Calculated properties

According to sX-LDA, NaBe4As3 [P4/mmm] has a computed band gap of 0.5 eV.

According to DFT-PBEsol, Zr5WZn2 [I4/mmm] (on the lattice of Ti5WZn2) has a bulk modulus of 233 GPa.

At the r²SCAN+D3(BJ) level, C8H10P2 [P21/c] shows a volume of 11 Å³/atom.

At the PBEsol+SOC level, Fe1 Ni9 Zn2 [P4/mmm] (under 7.5 GPa) shows a net moment of 0.5 μB/atom.

According to DFT (r2SCAN), CaCu2TiS4 [I222] (at 3 GPa) has a reflectance at 589 nm of 30.11 %, a refractive index at 589 nm of 3.057, an extinction coefficient at 589 nm of 1.018, a refractive index at 193 nm of 1.636 and an extinction coefficient at 193 nm of 1.570.

At the DFT (r2SCAN) level, Pb5 Se6 Zn1 [C2/m] (under uniaxial strain of +2% in the [001] direction) shows a lattice constant a of 18.74 Å, a lattice constant b of 4.300 Å, a lattice constant c of 8.814 Å, a density of 7.665 g/cm³, a mean distance to the nearest neighbour of 2.812 Å and a shortest distance from Zn to its first shell of neighbours of 2.442 Å.

At the HSE06+D3(BJ) level, C8H6I4 [P-1] shows a computed band gap of 3.3 eV.

At the OFR2 level, PuGe3 [Pm-3m] (remark: not the ground state) shows a density of states within about 0.4 eV of the Fermi level of 0.960 states/eV per atom and a largest spin moment on one atom of 4.792 μB.

According to DFT (r2SCAN), In5BN5As [Cm] has a density of states within about 0.4 eV of the Fermi level of 0.078 states/eV per atom.

According to MS0, TiMnRh2 [Pmmm] has a net moment of 0.0 μB/atom.

At the DFT (LDA) level, Cs6RbKAg4P4 [Cm] (remark: doubtful) shows a mean electron mass of 0.38 m_e.

At the vdW-DF2 level, C2H4N2S2 [P21/c] (under 2 GPa) shows a mean electron mass of 1.70 m_e.

At the PET-OMat-S (machine-learned potential) level, Cu1 Mn3 Ni2 [P3m1] shows a bulk modulus of 172 GPa.

According to hybrid DFT (HSE06), Ge1 Ni4 Ti1 Zn2 [P4/mmm] (P4/mmm-ordered, unlike-pair fraction 33%) has a computed band gap of 0.0 eV.

According to hybrid DFT (HSE06), Ca2Sb3AsP2 [P1] (on the lattice of Ba2Sb3AsP2) has a computed smallest direct gap of 0.746 eV.

At the DFT-PBEsol level, VWB4 [Pmmm] shows an energy of formation of -0.5 eV/atom.

According to HSEsol, GdF3 (gadolinium trifluoride) [P63/m] has a computed band gap of 10.0 eV. In experiments on GdF3 (Pnma), the band gap is 11.0 eV (film).

According to DFT-PBEsol, Li2Si3O7 [Pbcm] has a mean electron mass of 0.55 m_e.

At the PET-MAD-S 1.6 (machine-learned potential) level, Hf4Te5S [C2/m] shows a volume of 26 Å³/atom.

At the PBEsol0 level, Ba2 Bi2 O5 [P21/c] shows a computed smallest direct gap of 3.642 eV and a median energy of the optical transitions of 8.134 eV.

According to TM, Ca4 S1 Se3 [Cmmm] has a computed band gap of 2.1 eV.

According to DFT (r2SCAN), SiS2 (silicon disulfide) [P6322] has a volume of 28 Å³/atom. In the lab, SiS2 (I-42d) shows a volume of 21.34 Å³/atom (diffraction).

At the vdW-DF-cx level, alpha-cristobalite silicon dioxide [P41212] shows a hole mass (harmonic mean over directions) of 1.797 m_e.

At the CAM-B3LYP level, MgV2O4 [I41/amd] (at 2.5 GPa) shows a largest spin moment on one atom of 1.805 μB. In experiments on MgV2O4 (I41/amd) at ambient pressure, the ordered moment is 0.7 μB (for V, neutron diffraction).